{"compound": "PtNi2Si4", "space_group": "R-3m", "method": "GGA-PBEsol", "formation energy [eV atom⁻¹]": -0.57}
{"compound": "BaCaZnIn", "space_group": "No. 216", "system": "Na substitutional on Ca (Na_Ca), 1 in 8", "method": "GGA-PBEsol", "remark": "doubtful", "density of electronic states g(E) within roughly 0.4 eV on either side of the Fermi level [states/eV per atom]": 0.737}
{"compound": "PtNi₂Cu₅", "space_group": "No. 139", "system": "(100) slab, 5.4 Å film", "method": "GGA-PBEsol", "net magnetic moment μ [μB per atom]": 0.12}
{"compound": "CaAu₁₀Cu₂", "space_group": "No. 2", "system": "neutral antisite Cu on the Au sublattice (Cu_Au) (10-fold site), 26-atom cell", "method": "r²SCAN", "average outward relaxation of the first-neighbor shell around the defect [angstrom]": -0.064, "greatest distance moved by any host atom [angstrom]": 0.108}
{"compound": "ScURe₄", "space_group": "No. 186", "method": "LDA", "density of electronic states g(E) within roughly 0.4 eV on either side of the Fermi level [states/eV per atom]": 1.679, "spin polarization P close to the Fermi level [%]": 16.89, "largest local spin magnetic moment μ_spin [μ_B]": 0.788}
{"compound": "Na₅AuBr₄", "space_group": "No. 12", "method": "SOGGA", "formation energy [eV atom⁻¹]": -1.26}
{"compound": "CuSe2Cl", "space_group": "P21/c", "system": "sheet, 2 layers", "measured": "bulk CuSe2Cl (P21/c): band gap 1.45 eV", "method": "r²SCAN+D3(BJ)", "calculated VBM–CBM gap [eV]": 0.78}
{"compound": "ZrCo₂BSi", "space_group": "No. 107", "system": "Pd substitutional on Co (Pd_Co), 1 in 10", "method": "r²SCAN", "cell length a [angstrom]": 3.624, "c lattice constant [angstrom]": 9.079, "average distance from the dopant site to its 4 nearest neighbors [angstrom]": 2.274, "relative change in volume per atom [%]": 1.938}
{"compound": "ScAuAg", "space_group": "P4/mmm", "system": "(110) surface, 9.9 Å film", "method": "r²SCAN+SOC", "E_vac − EF [eV]": 4.10}
{"compound": "Hf₂TiGe₂", "space_group": "No. 127", "system": "neutral Hf vacancy defect (v_Hf), 30-atom cell", "method": "GGA-PBEsol", "density of electronic states g(E) within roughly 0.4 eV on either side of the Fermi level [states/eV per atom]": 0.793}
{"compound": "ScGe₂ (scandium digermanide)", "space_group": "No. 15", "system": "Hf substitutional on Sc (Hf_Sc), 1 in 10", "method": "optB88-vdW", "remark": "doubtful: it includes the strain energy of another functional's geometry", "substitution energy E_sub [eV]": 0.30}
{"compound": "HfNiP", "space_group": "No. 187", "system": "Al substitutional on Ni (Al_Ni), 1 in 12", "method": "GGA-PBEsol", "density of electronic states g(E) within roughly 0.4 eV on either side of the Fermi level [states/eV per atom]": 0.449}
{"compound": "Ru₅Al₆", "space_group": "No. 12", "system": "Ni substitutional on Al (Ni_Al) (13-fold site), 1 in 18", "method": "r²SCAN", "density of electronic states g(E) within roughly 0.4 eV on either side of the Fermi level [states/eV per atom]": 0.712}
{"compound": "Ta₄MoVC₆", "space_group": "No. 12", "system": "(100) slab, 9.3 Å film", "method": "r²SCAN", "remark": "doubtful", "density of electronic states g(E) within roughly 0.2 eV on either side of the Fermi level [states/eV per atom]": 0.320}
{"compound": "Pd₅Al₆", "space_group": "No. 12", "system": "Zn substitutional on Al (Zn_Al) (12-fold site), 1 in 30", "method": "LDA", "remark": "doubtful: it includes the strain energy of another functional's geometry", "substitution energy E_sub [eV]": 0.54}
{"compound": "CuCNS", "space_group": "P63mc", "system": "Ti substituting for Cu, 1 in 8", "method": "TASK", "net magnetic moment of the simulation cell (spin only) [μ_B]": 3, "largest local spin magnetic moment μ_spin [μ_B]": 1.792}